With r2SCAN+rVV10, we obtain for RbGe3NbO9 (space group P-6c2) a computed band gap of 4.01 eV. With r²SCAN, we obtain for SrTeO3 (strontium tellurite) (space group Pc) (no spin) a volume of 17.6 Å³/atom. As measured, SrTeO3 (C2) has a volume of 17.89 Å³/atom (295 K, diffraction). Calculations on MgBr2 (magnesium bromide) (space group Pnnm) (temperature: 300) with Boltzmann equation in PET-MAD, on a structure that the potential relaxed and DFT didn't yield a share of the lattice thermal conductivity that is tunnelling between modes at 300 K by the Boltzmann equation in a learned potential of 7 %, a share of the heat-carrying phonons' scattering that is by four-phonon collisions at 300 K by the Boltzmann equation in a learned potential of 13 % and a free path beyond which half of the heat is carried at 300 K by the Boltzmann equation in a learned potential of 7.9 nm. Calculations on damiaoite (In2Pt) with r²SCAN yield a resistivity at 300 K of a square wire 8 nm wide in r2SCAN of 17.2 μΩ cm. With r²SCAN, we obtain for Ti2V2AlC2N (space group P63/mmc) a spin polarisation of the current, negative for the minority spin of 0.0 %, a lowest plasma frequency of any direction of 1.10 eV, a highest plasma frequency of any direction of 1.31 eV, a resistivity times mean free path of 62.6 10⁻¹⁶ Ω m², a resistivity times mean free path, along the best axis of 54.5 10⁻¹⁶ Ω m² and a resistivity times mean free path, along the worst axis of 89.6 10⁻¹⁶ Ω m². With r²SCAN, we obtain for ordered AuIn0.5Ga0.5S2 (space group P2/m) a computed least direct gap of 1.21 eV. With GGA-PBEsol, we obtain for Zr3InB (space group Pm-3m) a phonon-limited resistivity at 300 K along the best direction of 68.01 μΩ cm, a ratio of the highest to the lowest resistivity by direction of 1.00, a phonon-limited resistivity at 77 K by Ziman's formula of 12.93 μΩ cm, a rise of the phonon-limited resistivity with temperature at 300 K of 0.36 % per K, a Drude lifetime of the electrons at 300 K of 6.5 fs and a plasma energy in PBEsol of 3.33 eV. Calculations on ScHBrF (space group Cmc21) with HSE06+D3 yield an energy of formation of -2.13 eV/atom. Calculations on B4Ir3Rh2Sr2 (space group F222) with anisotropic Eliashberg theory in PBEsol yield a superconducting temperature by anisotropic Eliashberg theory of 8.4 K. With r2SCAN, of the electrons alone, at long wavelengths, we obtain for BrCl2Li7O2 (space group I4/mmm) a refractive index of 1.744 and a birefringence of 0.009. Calculations on LiBF4 (lithium tetrafluoroborate) (space group Cmcm) with r2SCAN+rVV10 yield a net moment of 0.00 μB/atom. With r²SCAN, we obtain for vanadium aluminum carbide MAX phase a net moment of 0.00 μB/atom.